TiWBr6 (space group P4_2/m) | r2SCAN+U+rVV10 | volume: 30 Å³ per atom
Na2Gd3F11 (space group P1) | GGA-PBE | volume: 14 Å³ per atom
Cs2NiPdCl6 (space group P4/mmm) | r2SCAN+U+rVV10 | volume: 24 Å³ per atom
CuPt-ordered InGaP2 | HSEsol | volume: 22 Å³ per atom
BeO (beryllium monoxide) (space group P4_2/mnm) | r²SCAN | volume: 7 Å³ per atom [measured: volume 6.97 Å³/atom (diffraction)]
Li11MoTc9O40 (space group Amm2) | r²SCAN | volume: 13 Å³ per atom
Rb3Zn2Ga2F13 (space group I4/mmm), treated as non-magnetic | r²SCAN | volume: 13 Å³ per atom
TlAlSi2Te6 (space group P1) | r2SCAN+rVV10 | volume: 33 Å³ per atom